Sn [P4_32_12] was studied in GGA-PBEsol, where its density equals 6.672 g/cm³, its mean distance to the nearest neighbour equals 2.860 Å, its lattice constant a equals 6.739 Å, its lattice constant c equals 7.806 Å and its shortest distance from Sn to another atom equals 2.860 Å. Experimentally, Sn (white, I41/amd) has a density of 7.304 g/cm³ (293.15 K). Within GGA-PBEsol, NiRuSi4 [R-3m] is found to have a density of 5.416 g/cm³, a mean distance to the nearest neighbour of 2.352 Å, a lattice constant a of 3.862 Å, a lattice constant c of 19.38 Å and a mean distance from the Ni site to its 8 nearest neighbours of 2.354 Å. ordered Ta0.5Nb0.5P [P-6] was studied in GGA-PBEsol, where its density equals 7.907 g/cm³, its mean distance to the nearest neighbour equals 2.426 Å, its lattice constant a equals 6.125 Å, its lattice constant c equals 6.512 Å and its mean distance from the P site to its 5 nearest neighbours equals 2.477 Å. SrLi3AuSb2 [R3m] was studied in GGA-PBEsol, where its density equals 6.001 g/cm³, its mean distance to the nearest neighbour equals 2.789 Å, its lattice constant a equals 4.623 Å, its lattice constant c equals 24.62 Å and its mean distance from the Li site to its first shell of neighbours equals 2.926 Å. AlScO3 [R32] was studied in GGA-PBEsol, where its density equals 3.959 g/cm³, its mean distance to the nearest neighbour equals 1.956 Å, its lattice constant a equals 5.068 Å, its lattice constant c equals 13.57 Å and its mean distance from the Sc site to its 6 nearest neighbours equals 2.106 Å. Measurements on AlScO3 (perovskite, Pnma) find a density of 4.28 g/cm³. Within GGA-PBEsol, ordered Hf0.5Zr0.25Ti0.25S2 [P-42m] is found to have a density of 5.398 g/cm³, a mean distance to the nearest neighbour of 2.446 Å, a lattice constant a of 6.120 Å, a lattice constant c of 6.181 Å and a mean distance from the S site to its first shell of neighbours of 2.488 Å. GeBi2Te4 [R-3m] was studied in GGA-PBE, where its density equals 7.405 g/cm³, its mean distance to the nearest neighbour equals 3.053 Å, its lattice constant a equals 4.376 Å, its lattice constant c equals 40.61 Å and its mean distance from the Bi site to its 6 nearest neighbours equals 3.307 Å. In experiments on GeBi2Te4 (R-3m), the density is 7.54 g/cm³ (hexagonal, experimental density) and a = 4.322 Å (trigonal). Within GGA-PBEsol, W3MoS12 [P4/mmm] is found to have a density of 4.300 g/cm³, a mean distance to the nearest neighbour of 2.315 Å, a lattice constant a of 9.267 Å, a lattice constant c of 4.642 Å and a mean distance from the S site to its 2 nearest neighbours of 2.318 Å. Within GGA-PBEsol, ordered AlP0.375As0.625 [R3m] is found to have a density of 3.228 g/cm³, a mean distance to the nearest neighbour of 2.410 Å, a lattice constant a of 3.961 Å, a lattice constant c of 77.62 Å and a mean distance from the Al site to its 4 nearest neighbours of 2.426 Å. GaB3Sb4 [Amm2] was studied in GGA-PBEsol, where its density equals 5.998 g/cm³, its mean distance to the nearest neighbour equals 2.322 Å, its lattice constant a equals 3.837 Å, its lattice constant b equals 7.742 Å, its lattice constant c equals 10.98 Å and its mean distance from the B site to its 4 nearest neighbours equals 2.325 Å. Within GGA-PBEsol, ordered Sc0.5Ga0.5N [R-3m] is found to have a density of 5.749 g/cm³ and a mean distance to the nearest neighbour of 2.163 Å. CdMg2O3 [P-3m1] was studied in GGA-PBEsol, where its density equals 5.472 g/cm³, its mean distance to the nearest neighbour equals 2.157 Å, its lattice constant a equals 3.083 Å, its lattice constant c equals 7.705 Å and its mean distance from the Cd site to its 6 nearest neighbours equals 2.331 Å. Within GGA-PBEsol, NbZrHf2Se8 [P-4m2] is found to have a density of 7.231 g/cm³, a mean distance to the nearest neighbour of 2.642 Å, a lattice constant a of 4.534 Å and a lattice constant c of 13.10 Å. Ru2Gd [Fd-3m] ((001) biaxial strain, ε = +2.4%) was studied in LDA, where its density equals 11.61 g/cm³, its mean distance to the nearest neighbour equals 2.735 Å, its shortest distance from Gd to its first shell of neighbours equals 2.994 Å, its longest distance from Gd to its first shell of neighbours equals 3.223 Å and its strain normal to the (001) plane equals -3.750 %. NbGeO4 [I-4m2] was studied in LDA, where its density equals 5.238 g/cm³, its mean distance to the nearest neighbour equals 1.964 Å, its lattice constant a equals 3.841 Å, its lattice constant c equals 9.866 Å and its mean distance from the Nb site to its 6 nearest neighbours equals 1.984 Å. Na2KSbCl6 [P4/m] was studied in GGA-PBE, where its density equals 2.179 g/cm³, its mean distance to the nearest neighbour equals 2.777 Å, its lattice constant a equals 7.636 Å, its lattice constant c equals 5.483 Å and its mean distance from the Cl site to its first shell of neighbours equals 2.684 Å. Within r²SCAN, ordered Zn0.5Hg0.5Te [P4/mmm] is found to have a density of 8.299 g/cm³, a mean distance to the nearest neighbour of 2.944 Å, a lattice constant a of 4.208 Å, a lattice constant c of 5.888 Å and a mean distance from the Hg site to its 6 nearest neighbours of 2.965 Å. rutile-type PdF2 was studied in GGA-PBE, where its density equals 5.649 g/cm³, its lattice constant a equals 4.915 Å, its lattice constant c equals 3.515 Å and its mean distance from the Pd site to its 6 nearest neighbours equals 2.187 Å. Measurements on it find a density of 5.76 g/cm³ (tetragonal, 298 K) and a = 4.931, c = 3.367 Å (rutile). Within GGA-PBEsol, InCuO2 [P-6m2] is found to have a density of 6.622 g/cm³, a mean distance to the nearest neighbour of 2.156 Å, a lattice constant a of 3.735 Å, a lattice constant c of 4.366 Å and a mean distance from the In site to its 5 nearest neighbours of 2.167 Å. Within GGA-PBE, YCd4BiO4 [P4/mmm] is found to have a density of 7.087 g/cm³, a mean distance to the nearest neighbour of 2.347 Å, a lattice constant a of 4.758 Å, a lattice constant c of 8.398 Å and a mean distance from the Bi site to its 8 nearest neighbours of 3.050 Å. MnNa5SO2 [P4/mmm] was studied in GGA-PBE, where its density equals 2.195 g/cm³, its mean distance to the nearest neighbour equals 2.246 Å, its lattice constant a equals 4.609 Å, its lattice constant c equals 8.332 Å and its mean distance from the Mn site to its 2 nearest neighbours equals 1.847 Å. Within GGA-PBE, NaBiHf2O6 [P4mm] is found to have a density of 7.978 g/cm³, a mean distance to the nearest neighbour of 2.117 Å, a lattice constant a of 5.828 Å, a lattice constant c of 4.197 Å and a mean distance from the Hf site to its 6 nearest neighbours of 2.088 Å. ZrGeO4 [P-4m2] was studied in rev-vdW-DF2, where its density equals 5.850 g/cm³, its mean distance to the nearest neighbour equals 1.960 Å, its lattice constant a equals 3.455 Å, its lattice constant c equals 5.419 Å and its mean distance from the Zr site to its 4 nearest neighbours equals 1.991 Å. CrB-type ZrAl [Cmcm] was studied in r²SCAN, where its density equals 5.007 g/cm³, its mean distance to the nearest neighbour equals 2.764 Å, its lattice constant a equals 3.358 Å, its lattice constant b equals 10.90 Å, its lattice constant c equals 4.282 Å and its mean distance from the Zr site to its 13 nearest neighbours equals 3.131 Å. Experimentally, ZrAl (Cmcm) has a density of 5.02 g/cm³ (X-ray density, Guinier X-ray diffraction) and a = 3.359, b = 10.887, c = 4.274 Å (polycrystal, X-ray powder films, on the paper's own axes). spinel Cr2MgO4 was studied in GGA-PBE (remark: not the ground state), where its density equals 4.274 g/cm³, its mean distance to the nearest neighbour equals 2.000 Å, its lattice constant a equals 8.423 Å and its mean distance from the Mg site to its 4 nearest neighbours equals 1.995 Å. Measurements on it find a density of 4.43 g/cm³ and a = 8.333 Å (picrochromite, spinel, 299 K, X-ray diffraction). Within GGA-PBEsol, Mg6S4SeTe [P3m1] is found to have a density of 2.692 g/cm³, a mean distance to the nearest neighbour of 2.481 Å, a lattice constant a of 4.116 Å, a lattice constant c of 20.20 Å and a mean distance from the Mg site to its 4 nearest neighbours of 2.527 Å. Within GGA-PBE, MnTe2 [Pa-3] (+1.5% biaxial strain in the (110) plane) is found to have a density of 6.872 g/cm³, a mean distance to the nearest neighbour of 2.738 Å, a shortest distance from Te to its first shell of neighbours of 2.722 Å, a longest distance from Te to its first shell of neighbours of 2.776 Å and a strain normal to the (110) plane of -1.098 %. When unstrained MnTe2 (Pa-3) is measured, the density is 6.15 g/cm³ (from lattice constant). Within GGA-PBE, Fe2Pt [C2/m] is found to have a density of 12.66 g/cm³, a mean distance to the nearest neighbour of 2.559 Å, a lattice constant a of 11.43 Å, a lattice constant b of 2.700 Å, a lattice constant c of 5.348 Å and a β of the conventional cell of 102.8 °. NiFeCa2O6 [P4/mmm] was studied in GGA-PBEsol, where its density equals 4.729 g/cm³, its mean distance to the nearest neighbour equals 1.988 Å, its lattice constant a equals 3.726 Å, its lattice constant c equals 7.351 Å and its mean distance from the Fe site to its 6 nearest neighbours equals 1.850 Å. hexagonal diamond Si [P6_3/mmc] was studied in GGA-PBE, where its density equals 2.283 g/cm³, its mean distance to the nearest neighbour equals 2.363 Å, its lattice constant a equals 3.850 Å, its lattice constant c equals 6.363 Å and its mean distance from the Si site to its 4 nearest neighbours equals 2.367 Å. Measurements on Si (P63/mmc) find a = 3.8, c = 6.28 Å (Si(IV), hexagonal hP4, 293 K, metastable phase). Measurements on Si (Fd-3m) find a density of 2328 kg/m³ (300 K, n-type). HfCl3 [R-3] was studied in rev-vdW-DF2, where its density equals 5.081 g/cm³, its mean distance to the nearest neighbour equals 2.509 Å, its lattice constant a equals 5.994 Å, its lattice constant c equals 17.95 Å and its shortest distance from Hf to another atom equals 2.509 Å. VMo2HfO8 [P-4m2] was studied in r²SCAN, where its density equals 6.366 g/cm³, its mean distance to the nearest neighbour equals 1.972 Å, its lattice constant a equals 3.919 Å, its lattice constant c equals 9.328 Å and its mean distance from the Mo site to its 6 nearest neighbours equals 1.992 Å.